{"compound": "ordered Ta₀.₅Nb₀.₅N", "space_group": "Imm2, no. 44", "method": "AM05", "remark": "doubtful: it includes the strain energy of another functional's geometry", "formation energy [eV per atom]": -1.26}
{"compound": "tin monocarbide", "space_group": "R3m, no. 160", "method": "optB88-vdW", "volume [Å³ per atom]": 18.4}
{"compound": "hexagonal close-packed iridium", "method": "MEAM (force field)", "volume [Å³ per atom]": 14.2, "experiment": "Ir (Fm-3m): volume 14.15 Å³/atom (diffraction)"}
{"compound": "BiSbSe₃", "system": "sheet", "method": "SCAN", "theoretical smallest direct gap [eV]": 1.006}
{"compound": "TiMoN₂", "space_group": "P6̄m2, no. 187", "system": "+1.6% equibiaxial strain in (0001)", "method": "PBE", "lattice constant a [Å]": 2.912, "lattice constant c [Å]": 5.546, "density [g/cm³]": 7.004, "mean distance to the nearest neighbour [Å]": 2.170, "shortest distance from Mo to its first shell of neighbours [Å]": 2.161, "longest distance from Mo to its first shell of neighbours [Å]": 2.161}
{"compound": "Li₄NbCo₃O₈", "space_group": "R3̄m, no. 166", "method": "r2SCAN", "largest spin moment on one atom [μB]": 2.792}
{"compound": "CdAl₄As₄S", "space_group": "R3m, no. 160", "method": "PBEsol", "hole mass (harmonic mean over directions) [m_e]": 0.276}
{"compound": "tetratantalum hafnium pentacarbide", "space_group": "R3̄m, no. 166", "method": "PBEsol", "volume [Å³ per atom]": 11.2}
{"compound": "Ba3Hg3As2P", "space_group": "P-6", "method": "PBE+SOC", "remark": "doubtful: it includes the strain energy of another functional's geometry", "formation energy [eV per atom]": -0.79}
{"compound": "MoCoAl₁₀", "space_group": "R3̄, no. 148", "system": "[11̄00] axis strained uniaxially by -0.5%", "method": "EAM (force field)", "remark": "doubtful: it relaxed to a cell whose proportions differ from the given one's by over 8%", "volume [Å³ per atom]": 16.3}
{"compound": "TaHf₂C₂Si", "space_group": "P3m1, no. 156", "method": "PBEsol", "formation energy [eV per atom]": -0.85}
{"compound": "Au5Cl4Br", "space_group": "I4/mmm", "method": "PBE+D3(BJ)", "remark": "doubtful: it includes the strain energy of another functional's geometry", "formation energy [eV per atom]": 0.14}
{"compound": "TaVC₂", "space_group": "P4/mmm, no. 123", "method": "optB86b-vdW", "elastic constant C13 [GPa]": 127.5, "elastic constant C33 [GPa]": 696.4, "elastic constant C44 [GPa]": 176.1}
{"compound": "manganous chloride", "space_group": "P3̄m1, no. 164", "method": "rSCAN", "remark": "not the ground state; doubtful: it includes the strain energy of another functional's geometry", "energy relative to the R-3m structure [meV/atom]": 1.00}
{"compound": "CSi5N8", "space_group": "F-43m", "method": "PET-OMAD-S (machine-learned potential)", "formation energy [eV per atom]": -0.73}
{"compound": "ordered AlP₀.₅As₀.₅", "space_group": "P3m1, no. 156", "system": "applied [0001]–[11̄00] shear of +3.6%", "method": "r2SCAN", "hole mass (harmonic mean over directions) [m_e]": 0.382, "energy relative to the unstrained cell [meV/atom]": 3.361, "shear stress [GPa]": 1.378}
{"compound": "YLuO3", "space_group": "P3m1", "system": "-1% biaxial strain in the (0001) plane", "method": "r2SCAN", "volume [Å³ per atom]": 13.0}
{"compound": "CuWMoAl", "space_group": "F4̄3m, no. 216", "method": "SevenNet-l3i5 (machine-learned potential)", "volume [Å³ per atom]": 14.8}
{"compound": "Cd5ZnS3Se3", "space_group": "P3m1", "system": "+0.5% biaxial strain in the (0001) plane", "method": "LDA", "energy relative to the unstrained cell [meV/atom]": 0.286, "mean in-plane stress, positive in tension [GPa]": 0.483}
{"compound": "ZnC2Se2", "space_group": "Pc", "system": "on the lattice of CdC2Se2", "method": "RPBE", "remark": "doubtful: the gap is so narrow that the bands may be crossed or inverted", "theoretical smallest direct gap [eV]": 0.282}
{"compound": "Pd₂BiSb", "space_group": "P6̄m2, no. 187", "method": "LAK", "density of states at the Fermi level [states/eV per atom]": 0.454, "mean Fermi velocity [10⁵ m/s]": 8.864}
{"compound": "MoFeB", "space_group": "Fmmm, no. 69", "method": "PBE", "volume [Å³ per atom]": 10.8}
{"compound": "CoInCu", "space_group": "P3m1, no. 156", "method": "MACE-MPA-0 (machine-learned potential)", "volume [Å³ per atom]": 15.3}
{"compound": "AuGaSSe", "space_group": "Cm, no. 8", "system": "ε_biax = +1% in the (001) plane, all other strains zero", "method": "PBE+D3(BJ)", "theoretical band gap [eV]": 0.00}
{"compound": "NiCuAl", "space_group": "F-43m", "method": "PBEsol", "formation energy [eV per atom]": 0.05}
{"compound": "Cu3In2GaSe6", "space_group": "P-4m2", "system": "+1% biaxial strain in the (001) plane", "method": "PBEsol", "energy relative to the unstrained cell [meV/atom]": 0.946, "mean in-plane stress, positive in tension [GPa]": 0.660}
{"compound": "Sc3Al2BN6", "space_group": "P3m1", "system": "on the lattice of Ga3Al2BN6", "method": "PBE", "mean distance to the nearest neighbour [Å]": 1.812, "mean distance from the Sc site to its 4 nearest neighbours [Å]": 1.974}
{"compound": "ordered ZnSe₀.₅S₀.₅", "space_group": "P3m1, no. 156", "system": "P3m1 ordering, 38% unlike pairs", "method": "PBEsol", "volume [Å³ per atom]": 20.8}
{"compound": "NbSiC2", "space_group": "P3m1", "system": "at 8 GPa", "method": "LAK", "remark": "doubtful: the average over energy may be far from the value at the Fermi level itself, and can even change the other way", "density of states within about 0.4 eV of the Fermi level [states/eV per atom]": 0.229}
{"compound": "LuTaS2Se2", "system": "sheet, +0.5% biaxial strain in its plane", "method": "RPBE", "remark": "doubtful", "ionization potential [eV]": 5.68}
{"compound": "BeCd3S2Se2", "space_group": "P3m1", "system": "+0.5% biaxial strain in the (11-20) plane", "method": "PBEsol", "strain normal to the (11-20) plane [%]": -0.569}
{"compound": "anatase HfO2", "space_group": "I41/amd", "method": "PBE", "theoretical band gap [eV]": 4.54, "experiment": "HfO2 (P21/c): band gap 5.9 eV"}